First-principles data

LDA run on AlCo3 intermetallic (Pm-3m, cubic), +3% (001) biaxial strain finished: calculated electronic band gap = 0.00 eV
HSE06 run on CaNi2AlGa intermetallic (I-4m2, tetragonal) finished: calculated electronic band gap = 0.00 eV
HSE06 run on Mg4Zn4S7Se (P3m1, trigonal), under biaxial strain of +3% in the (10-10) plane, other dimensions fixed finished: calculated electronic band gap = 2.75 eV
HSE06+D3 run on C4H10N2O2 (Pnma, orthorhombic), -0.8% (100) biaxial strain finished: calculated electronic band gap = 6.18 eV
PBEsol run on Zr4HfSiN2 (P-6m2, hexagonal), using the Ti4HfSiN2 cell parameters finished: calculated electronic band gap = 0.00 eV
DD-PBE0 run on IrSF (P3m1, trigonal) finished: calculated electronic band gap = 2.15 eV
DD-r2SCANH run on Al5InP2As4 (P3m1, trigonal), uniaxially strained by +1% along [1-100] finished: calculated electronic band gap = 1.57 eV
HSE06 run on Y2TaNbSi2 (yttrium tantalum niobium silicide) (P-4m2, tetragonal) finished: calculated electronic band gap = 0.00 eV
B1WC run on Sr2AgCuS2F2 (P-4m2, tetragonal) finished: calculated electronic band gap = 2.38 eV
r²SCAN run on Ni3In2Bi intermetallic (P6/mmm, hexagonal), P6/mmm configuration, 67% heteroatomic pairs finished: calculated electronic band gap = 0.00 eV
r²SCAN run on HfZr3SnO10 (hafnium zirconium tin oxide) (R3m, rhombohedral) finished: calculated electronic band gap = 3.50 eV
HSE06 run on Ba2YInAg2S2Se4 (C2/m, monoclinic), uniaxially strained by +0.75% along [100] finished: calculated electronic band gap = 1.40 eV
PBEsol run on KTaN2 (potassium tantalum nitride) (Fd-3m, cubic) finished: calculated electronic band gap = 1.39 eV [lab value: KTaN2 (Pbca): band gap 2.5 eV (powder, diffuse reflectance)]
PBEsol run on Sn3CGe2 (P-4m2, tetragonal), uniaxially strained by +0.75% along [001] finished: calculated electronic band gap = 0.00 eV
PBEsol+DMFT run on Tl2VI5Br (I4mm) finished: calculated electronic band gap = 0.00 eV
rev-vdW-DF2 run on Sc2RuIr intermetallic (Fm-3m, cubic) finished: calculated electronic band gap = 0.00 eV